We ran DFT (PBEsol) on monoclinic Ru$_2$Ni$_2$CuAl$_5$ (P2/m) (+1.2% uniaxial strain along [001]) and found that its cell volume per atom is 12.6 Å^3/atom.

When FeCoNi (I4mm) is calculated with DFT-LDA, the magnetic moment per atom is 1.54 μ_B/atom. When Fe0.3333Co0.3333Ni0.3333 (alloy, Fm-3m) is measured, the saturation moment per atom is 1.7 μB (5 K, SQUID magnetometry).

We ran DFT (PBE) on trigonal ScInAl$_2$N$_4$ (P3m1) (-2.25% biaxial strain in the (11-20) plane, other dimensions held) (remark: without LO-TO splitting) and found that its maximum zone-center phonon frequency (no LO-TO splitting) is 809 1/cm.

When hexagonal NiPdGe (P$\bar{6}$2m) is calculated with DFT-LDA (remark: doubtful: it includes the strain energy of another functional's geometry), the formation energy per atom is -0.44 eV atom⁻¹.